Calculated properties

## triclinic S11Ta2Tl4 (P-1)
PBE results
unit cell dimension a: 8.231 Å
unit-cell parameter b: 9.210 Å
c-axis lattice parameter: 13.499 Å
lattice angle α: 72.29 deg
β: 89.26 deg
unit cell angle ∠(a, b): 84.86 deg

## AgAuTe4 (P2/c)
r2SCAN results
unit cell dimension a: 9.005 Å
unit-cell parameter b: 4.605 Å
c-axis lattice parameter: 10.259 Å
β: 123.94 deg
measured: b = 4.478 Å (X-ray structure refinement, on the paper's own axes)